DFT results

Co$_3$Sn$_2$S$_2$ (R-3m, rhombohedral) was studied in RPBE, where its spin moment of Co equals 0.37 μB. In experiments on it, the ordered moment is 0.3 μB (rhombohedral shandite, for Co, earlier transport measurements as cited).
Within DFT (PBEsol), spinel CoCr$_2$O$_4$ is found to have a spin moment of Co of 2.16 μB.
CoBr2 (P-3m1) was studied in r2SCAN0, where its spin moment of Co equals 2.73 μB. As measured, CoBr2 (P-3m1) has an ordered moment of 2.8 μB (hexagonal, for Co, neutron diffraction).
YCo$_3$B$_2$ (P6/mmm, hexagonal) was studied in DFT (LDA), where its spin moment of Co equals 0.00 μB.